Q: What does DFT (PBEsol) give for Ca1 Ge3 Li1 [P3̄m1]?
A: The atomic volume is 20.8 A^3/atom.

Task: estimate the r2SCAN+rVV10 result for Bi2 La1 O6 Sc1 [P2₁].
Answer: density 7.84 g cm⁻³, ΔE vs. competing phases 84 meV/atom and crystal binding energy relative to isolated atoms 5.60 eV atom⁻¹

Task: estimate the PBEsol+DMFT at 600 K with a fixed double counting, paramagnetic result for O1 Sc3 V1 [P4/mmm].
Answer: gap in the paramagnetic DMFT spectral function 0.0 eV, instantaneous on-site magnetic moment m_inst (DMFT) 3.06 Bohr magnetons and local magnetic moment at long times in dynamical mean-field theory 2.64 Bohr magnetons

Task: estimate the r2SCAN+DMFT at 600 K, paramagnetic result for Tl3CdNi4O14 [R-3m] (double counting: following, bands: r2scan, kelvin: 600).
Answer: gap in the paramagnetic DMFT spectral function 0.0 eV, m*/m_band (DMFT) 1.03, Sommerfeld parameter γ per f.u. in dynamical mean-field theory (DMFT) 43.4 mJ/(mol K²), largest dynamically screened local magnetic moment along a single axis in the paramagnetic phase (DMFT) 0.05 Bohr magnetons and largest unscreened (instantaneous) local moment along one axis within DMFT 1.20 Bohr magnetons

Q: What does DFT (r2SCAN) give for a Ga1 Mn6 Nb6 Si4 Zn1(100) slab [C2/m]?
A: The surface energy is 2.19 J m⁻².

Q: What does DFT (PBEsol) give for Co3MoN4 [P-43m]?
A: The magnetic moment is 0.00 μB per atom.

Task: estimate the r2SCAN+U result for FeF3 [P6322].
Answer: computed band gap E_g 3.97 eV

When In0.25Ga0.75N (alloy, wurtzite, P63mc) is measured, the band gap is 2.71 eV (film, spectroscopic ellipsometry).
Q: What does DFT (r2SCAN) give for Ga3 In1 N4 [Pmn2₁]?
A: The computed band gap E_g is 1.56 eV.

Task: estimate the DFT (r2SCAN) result for L21 Pd₂MnIn.
Answer: formation energy from the elements -0.56 eV atom⁻¹

Task: estimate the r2SCAN+rVV10 result for Sb1 Sc2 Te3 [C2/m].
Answer: density 5.53 g cm⁻³, ΔE vs. competing phases 31 meV/atom, crystal binding energy relative to isolated atoms 4.29 eV atom⁻¹ and N(E_F) 0.20 per eV per atom

Q: What does DFT (r2SCAN) give for N5 Sc3 W1 [R3̄m]?
A: The magnetic moment is 0.00 μB per atom.

Task: estimate the r2SCAN+U+rVV10 result for Tl2Mn(SO4)2·6H2O [P21/c].
Answer: atomic volume 10.8 A^3/atom

Task: estimate the PBEsol+DMFT at 600 K with a fixed double counting result for Co1 Nb1 Te2 [P2₁/c] (double counting: fixed, kelvin: 600).
Answer: relative DMFT spectral weight of the magnetic ions at the poorer gap edge (taken as 0 for no gap or a gap set by a wide band) 0.00 %

Experiment gives RuSi (phase not stated) a formation enthalpy of -84.5 kJ/mol (298 K).
Q: What does DFT (r2SCAN) give for CsCl-type ruthenium monosilicide?
A: The formation energy from the elements is -0.64 eV atom⁻¹.

Task: estimate the DFT (r2SCAN) result for B2 Ca7 [P3̄m1].
Answer: atomic volume 30.1 A^3/atom

Task: estimate the DFT (r2SCAN) result for Ca2MgCdAs2Cl2 [P3m1].
Answer: magnetic moment 0.00 μB per atom

Experimentally, SiS2 (Ibam) has a formation enthalpy of -250.6 kJ/mol (298 K).
Q: What does r2SCAN+rVV10 give for CdI2-type silicon disulfide?
A: The formation energy from the elements is -0.65 eV atom⁻¹.

Q: What does DFT (PBEsol) give for Hf1 N3 W1 [Pnma]?
A: The formation energy from the elements is -1.01 eV atom⁻¹.

Task: estimate the DFT (r2SCAN) result for Cr4 Te5 [I4/m].
Answer: formation energy from the elements -0.37 eV atom⁻¹

Q: What does r2SCAN+rVV10 give for Ba2 Sb2 Zn1 [Ibam]?
A: The magnetic moment is 0.00 μB per atom.

Q: What does r2SCAN+rVV10 give for Ge1 S5 Sr2 Zn1 [P2₁/c]?
A: The atomic volume is 24.0 A^3/atom.

Q: What does r2SCAN+U give for Na6 Ni1 O4 [Cmc2₁]?
A: The density is 3.03 g cm⁻³ and the ΔE vs. competing phases is 22 meV/atom.

Task: estimate the DFT (r2SCAN) result for Ge1 Hf2 O6 [P1̄].
Answer: formation energy from the elements -3.13 eV atom⁻¹

Q: What does DFT (r2SCAN) give for gadolinium pyrosilicate [P2₁/c] (remark: the magnetic order is undecided)?
A: The maximum on-site magnetic moment is 6.88 Bohr magnetons, the magnetisation μ_0M is 0.00 T and the energy of the lowest non-ferromagnetic order relative to the ferromagnetic state is -1 meV per magnetic atom.

Q: What does DFT (r2SCAN) give for O5 Sr1 Zr2 [P1]?
A: The atomic volume is 14.1 A^3/atom.

Q: What does r2SCAN+rVV10 give for Al3 C1 O2 [R3̄m]?
A: The magnetic moment is 0.00 μB per atom.

Q: What does DFT (r2SCAN) give for the (001) surface of Hf4CoPd11 [C2/m]?
A: The surface energy is 1.76 J m⁻².

Q: What does DFT (r2SCAN) give for Be1 F1 O2 Y1 [Pnma]?
A: The atomic volume is 12.0 A^3/atom.

Experiment gives VOF (rutile, P42/mnm) a density of 4.41 g/cm³ (X-ray density, X-ray cell).
Task: estimate the r2SCAN+U result for vanadium(III) oxyfluoride [P2₁].
Answer: density 4.43 g cm⁻³ and ΔE vs. competing phases 77 meV/atom

In experiments on Ni2SiO4 (Pnma), the ordered moment is 2.08 μB (for Ni, 2 K, neutron powder diffraction).
Q: What does r2SCAN+U give for alpha-nickel orthosilicate?
A: The maximum on-site magnetic moment is 1.72 Bohr magnetons, the magnetisation μ_0M is 0.00 T and the energy of the lowest non-ferromagnetic order relative to the ferromagnetic state is -4.4 meV per magnetic atom.

Q: What does PET-MAD, harmonic, on a structure that the potential relaxed and DFT didn't give for Ag2 Be2 S5 Sn1 [Pc]?
A: The frequency of the softest zone-centre optic mode with a machine-learning interatomic potential (negative when imaginary) is 27 cm^-1, the highest zone-centre mode wavenumber from an ML force field neglecting LO/TO splitting is 589 cm^-1, the minimum phonon frequency over cell-doubling q-points with a machine-learned interatomic potential (negative values denote imaginary frequencies) is 16 cm^-1, the most negative phonon frequency (MLIP, 0 if no imaginary modes) is 0 cm^-1, the maximum phonon frequency (machine-learning potential) is 602 cm^-1 and the mean phonon frequency ⟨ω⟩ (MLIP) is 248 cm^-1.

Q: What does DFT (r2SCAN) give for CdBeO2 [P21/c]?
A: The density is 6.30 g cm⁻³, the ΔE vs. competing phases is 41 meV/atom and the crystal binding energy relative to isolated atoms is 4.71 eV atom⁻¹.